PBEsol gives monoclinic O$_8$Sr$_2$Zr$_3$ [C2/m] a volume of 15.1 Å³ per atom.
r2SCAN0 predicts that Mg3BN3 [P4/mmm] (+3% biaxial strain in the (001) plane) has a volume of 11.0 Å³ per atom. As measured, unstrained Mg3BN3 (P63/mmc) has a volume of 12.46 Å³/atom (diffraction).
r2SCAN+D3(BJ)-ATM predicts that CrB-type yttrium monosilicide has a volume of 21.5 Å³ per atom.
HISS gives orthorhombic NbSi$_6$V$_2$ [C222] a volume of 12.9 Å³ per atom.
MS-B86bl predicts that alpha-zinc dichloride (remark: doubtful: it relaxed to a cell whose proportions differ from the given one's by over 8%) has a volume of 30.7 Å³ per atom. As measured, ZnCl2 (P21/c) has a volume of 25.33 Å³/atom (diffraction).
PBEsol gives tetragonal SiS2 [I-42d] a volume of 21.7 Å³ per atom. Experiment gives it a volume of 21.34 Å³/atom (diffraction).
rev-vdW-DF2 predicts that rhombohedral tetraarsenic triselenide [R$\bar{3}$m] (+1.5% uniaxial deformation along [1$\bar{1}$00]) has a volume of 22.8 Å³ per atom.
r2SCAN+D3(BJ)-ATM predicts that hexagonal copper aluminium diselenide [P6$_3$/mmc] has a volume of 21.7 Å³ per atom. Experiment gives CuAlSe2 (I-42d) a volume of 21.54 Å³/atom (diffraction).
rVV10 predicts that orthorhombic BrH$_3$Sn$_2$ [Cmcm] has a volume of 18.9 Å³ per atom.
PBEsol gives CdInGaSe2Te2 [C2] a volume of 30.2 Å³ per atom.
LDA gives AuAgCu [Imm2] a volume of 14.7 Å³ per atom.
r2SCAN0+SOC gives tetragonal BaOSb$_2$Sr$_3$ [I4mm] a volume of 31.8 Å³ per atom.
PBEsol gives monoclinic aluminium niobate ((001)-plane biaxial strain: +2%) a volume of 12.1 Å³ per atom.
r2SCAN+rVV10 predicts that tetragonal Cu$_3$Ni [I4/mmm] has a volume of 11.0 Å³ per atom.
MACE-MPA-0 (machine-learned potential) gives monoclinic Cu$_2$NiO$_4$Si [P2/m] (-0.8% uniaxial deformation along [001]) a volume of 10.5 Å³ per atom.
HSE12s+SOC predicts that nine-layer rhombohedral barium ruthenate (+1.6% uniaxial deformation along [0001]) has a volume of 13.8 Å³ per atom. Experiment gives unstrained BaRuO3 (R-3m) a volume of 13.78 Å³/atom (diffraction).
SevenNet-0 (machine-learned potential) predicts that tetragonal Nb$_3$Ta$_2$Zr [P4/mmm] has a volume of 19.0 Å³ per atom.
PBEsol gives Al4CuPtRu2 [C222, orthorhombic] a volume of 13.6 Å³ per atom.
r2SCAN+D3(BJ) predicts that Al2InSe2S2 [Cm] has a volume of 20.2 Å³ per atom.
vdW-DF2 predicts that tetragonal LaSiZn [I$\bar{4}$m2] has a volume of 24.2 Å³ per atom.
HSE06 gives monoclinic BrMgS$_2$Sb [C2/m] a volume of 23.9 Å³ per atom.
PBEsol predicts that cubic Pt$_3$Ti$_5$ [Im$\bar{3}$m] has a volume of 15.3 Å³ per atom.
LDA predicts that cubic dimagnesium carbide [Fm$\bar{3}$m] ((110)-plane biaxial strain: +1.5%) has a volume of 13.1 Å³ per atom.
r²SCAN gives BeCdSn2SbAs3 [Cm] (-3.6% biaxial strain in the (001) plane) a volume of 25.5 Å³ per atom.